First-principles data

formula & space group & theory & remark & computed energy band gap [eV] & measured \\
\hline
TlBH4 & P42/nmc & DFT-HSE06 & - & 4.54 & - \\
TbTaO4 & P2/c & DFT-HSE06 & 4f levels left out & 5.68 & TbTaO4 (C2/c): band gap 4.0 eV (optical transmittance) \\
Tl2Ba3I8 & C2 & DD-r²SCANH with spin-orbit coupling & - & 4.39 & - \\
MgCd3O4 & Pmn21 & DFT-HSE06 & - & 1.94 & - \\
Mg$_{2}$InTe$_{2}$I$_{3}$ & #156 & DFT-HSE06 & - & 1.94 & - \\
perovskite SrPdH$_{3}$ & - & DFT-HSE06 & - & 0.00 & - \\
LiMg$_{2}$Pt$_{2}$Ge$_{2}$ & #115 & DFT-PBEsol & - & 0.00 & - \\
Sr$_{3}$In$_{2}$P$_{4}$ & #58 & r²SCAN+rVV10 & - & 0.98 & - \\
Na$_{5}$AuBi$_{2}$ & #187 & r²SCAN+rVV10 & - & 0.00 & - \\
Li$_{2}$Mg$_{2}$Pt & #166 & r²SCAN+rVV10 & - & 0.00 & - \\
CuAlTe2 & I-42d & DFT-HSE06 & - & 2.26 & band gap 2.06 eV (chalcopyrite, 300 K) \\
Li$_{4}$Ta$_{2}$O$_{5}$ & #51 & DFT-HSE06 & - & 1.72 & - \\
SrPdCl6 & R-3m & DFT-HSE06 & - & 1.75 & - \\
TlSiH$_{2}$Br & #11 & DFT-HSE06 & - & 2.71 & - \\
RbBaBi & #62 & DFT-HSE06 & - & 1.12 & - \\
AcCdSnH & #156 & DFT-HSE06 & - & 0.51 & - \\
dipotassium peroxide & #189 & DFT-HSE06 & - & 4.16 & - \\
silicon(IV) oxide & #122 & DFT-HSE06 & - & 7.72 & SiO2 (quartz, P3121): band gap 9.0 eV (approximate) \\
ZrP$_{2}$O$_{6}$F$_{2}$ & #164 & r²SCAN+rVV10 & - & 4.80 & - \\
(NF$_{4}$)(HF$_{2}$) & #119 & rev-vdW-DF2 & - & 2.16 & - \\
Cs2NaInCl6 & Fm-3m & DFT-HSE06 & - & 4.57 & optical gap 4.9 eV (powder, UV-vis absorption) \\
3R-MoSeS & R3m & r²SCAN+rVV10 & - & 0.93 & MoSeS (P3m1): optical gap 1.68 eV (film, 1 layer, photoluminescence) \\
Nb6CdSb & Pm-3 & DFT-r2SCAN & - & 0.00 & - \\
Zr2WO6F2 & Cmm2 & r²SCAN+rVV10 & - & 2.84 & - \\
PtI2 & C2/m & DFT-HSE06 & - & 1.46 & - \\
CdZnGe$_{2}$O$_{6}$ & #146 & DFT-HSE06 & - & 3.82 & - \\
LuZn$_{2}$SbO$_{6}$ & #146 & G0W0 with spin-orbit coupling & - & 4.59 & - \\
Tl$_{4}$(IO$_{3}$)I$_{3}$ & #8 & DFT-HSE06 & - & 2.22 & - \\
U$_{3}$Fe$_{3}$Sb$_{4}$ & #220 & DFT-PBEsol & - & 0.00 & - \\
YPd$_{2}$Si$_{2}$ & #139 & DFT-r2SCAN & - & 0.00 & band gap 0 eV (a metal, no gap) \\
Rh3PbSn2 & P-62m & DFT-r2SCAN & - & 0.00 & - \\
ReAlSi & #129 & DFT-HSE06 & - & 1.02 & - \\